r2SCAN predicts that CrLi8 (I4/mmm) (on the lattice of CrAu8) has a net spin moment of 0.54 Bohr magnetons per atom.
HSE06 gives FePdPt2 (P4/mmm) (+0.75% uniaxial strain along [110]) a net spin moment of 1.27 Bohr magnetons per atom.
B1WC predicts that cesium hexafluoroosmate(V) (CsOsF₆) (R3̄m) has a net spin moment of 0.38 Bohr magnetons per atom.
HISS predicts that L10 NiFe (P4/mmm) (+1.2% shear strain between [001] and [100]) (remark: doubtful: it relaxed to a cell whose proportions differ from the given one's by over 8%) has a net spin moment of 2.05 Bohr magnetons per atom. Experimentally, unstrained NiFe (alloy, Fm-3m) has a saturation moment per atom of 1.64 μB (magnetic induction).